delafossite LaCuO2: theory against experiment

Lattice constant c: calculated: PBE0 17.03 Å; BEEF-vdW 17.22 Å; rVV10 17.12 Å; GGA-PBE 17.03 Å; optB88-vdW 17.05 Å; r2SCAN+D4 16.87 Å; HSEsol 16.83 Å; PBE+D3 16.96 Å; r²SCAN 16.95 Å; HSE 17.04 Å; GGA-PBEsol 16.81 Å; r2SCANh 16.92 Å; LDA 16.55 Å; SCAN 16.83 Å | lab: 17.1 Å (diffraction); 17.092 Å (delafossite)
Volume: calculated: optB88-vdW 18.23 Å³/atom; revPBE0 18.3 Å³/atom; GGA-PBEsol 17.69 Å³/atom; vdW-DF-cx 17.84 Å³/atom; LDA 17.27 Å³/atom; rVV10 18.57 Å³/atom; HSE 18.08 Å³/atom; r²SCAN 18.09 Å³/atom; CHGNet 0.3.0 (machine-learned potential) 18.25 Å³/atom; vdW-DF3-opt2 18.01 Å³/atom; PBEsol+D3(BJ) 17.44 Å³/atom; GGA-PBE 18.37 Å³/atom; MS1 18.16 Å³/atom; PBE0 18.08 Å³/atom | lab: 18.10 Å³/atom (diffraction)
Bulk modulus: calculated: r2SCAN+U 107 GPa; PET-OMAD-S (machine-learned potential) 115 GPa; r2SCAN+U+rVV10 110 GPa; the RPA on the bulk modulus (on r2SCAN's orbitals) 108.8 GPa; GGA-PBEsol 110 GPa; LDA 119.3 GPa; HSE 107 GPa; r²SCAN 108 GPa; r2SCAN+rVV10 111 GPa | lab: 154 GPa (delafossite, powder, 298 K, 3rd-order Birch-Murnaghan fit, high-pressure XRD)
Lattice constant a: calculated: vdW-DF2 3.924 Å; LDA 3.797 Å; r2SCAN0 3.832 Å; r2SCAN+D3 3.839 Å; GGA-PBE 3.866 Å; BEEF-vdW 3.876 Å; GGA-PBEsol 3.821 Å; PBE+D3 3.834 Å; HSEsol 3.809 Å; r2SCAN+rVV10 3.839 Å; revPBE+D3 3.825 Å; PBE0 3.835 Å; r²SCAN 3.845 Å; HSE 3.835 Å | lab: 3.83 Å (diffraction); 3.833 Å (delafossite)
Highest zone-center phonon (calculated without LO-TO splitting): calculated: PBE0 644 cm⁻¹; optB88-vdW 628 cm⁻¹; RPBE 599 cm⁻¹; GGA-PBE 621 cm⁻¹; BLYP 604 cm⁻¹; rVV10 624 cm⁻¹; r²SCAN 651 cm⁻¹; optB86b-vdW 635 cm⁻¹; GGA-PBEsol 648.4 cm⁻¹; r2SCAN+D3 658 cm⁻¹; HSE 642 cm⁻¹; LDA 674 cm⁻¹; HSEsol 664 cm⁻¹; WC 642.6 cm⁻¹ | lab: 652 cm⁻¹ (3-layer polytype, powder, Raman)